formula  space group  method  remark  formation energy from the elements [eV/atom]  experimental value
orthorhombic SrMgHfZrO6  Pmm2, no. 25  SevenNet-0+D3(BJ) (machine-learned potential)  -  -3.14  -
tetragonal Ta2NbC3  I4/mmm, no. 139  PET-OMat-S (machine-learned potential)  -  -0.60  -
trigonal PbZnS2  P3m1, no. 156  SevenNet-0 (machine-learned potential)  doubtful: it includes the strain energy of another functional's geometry  -0.53  -
rhombohedral copper antimony diselenide (CuSbSe2)  R3m, no. 160  SevenNet-l3i5 (machine-learned potential)  -  -0.06  CuSbSe2 (Pnma): formation enthalpy -98.4 kJ/mol (at 298 K, by electromotive force measurements)